Calculations on Sc3Al (Pm-3m) with PBEsol yield a volume of 20.9 Å³/atom.
With MACE-MPA-0 (machine-learned potential), we obtain for Hf<sub>2</sub>GeAs<sub>3</sub> (P-4m2, tetragonal) a volume of 18.6 Å³/atom.
In the lab, Mn2As (P4/nmm) shows a volume of 14.86 Å³/atom (diffraction). With r2SCAN, we obtain for Mn<sub>2</sub>As (P4/nmm, tetragonal) a volume of 15.7 Å³/atom.
Experimentally, ZnCN2 (I-42d) has a volume of 13.16 Å³/atom (293 K, diffraction). With PBEsol, we obtain for ZnCN<sub>2</sub> (C2/m, monoclinic) a volume of 10.5 Å³/atom.